Formula	Space group	Case	Functional	Remark	Result	experiment
bismuth(III) oxyiodide (BiOI)	Pnma	-	r2SCAN	-	mean electronic relative permittivity 6.673; long-wavelength refractive index (mean over directions) 2.583	-
scandium orthoaluminate (ScAlO3)	R3c	-	rigid-ion Morse (force field)	-	volume 10 Å³ per atom	ScAlO3 (Pnma): volume 9.30 Å³/atom (283 K, diffraction)
Ga2In2As3Sb	Cm	-	PET-OMAD-S (machine-learned potential)	without LO-TO splitting	top optical phonon 245 cm⁻¹	-
Au2Ag	-	(0001) film, about 14 Å thick ({111} on the underlying cubic axes), with Li for the outermost Au	PBEsol	-	work function 3.7 eV	-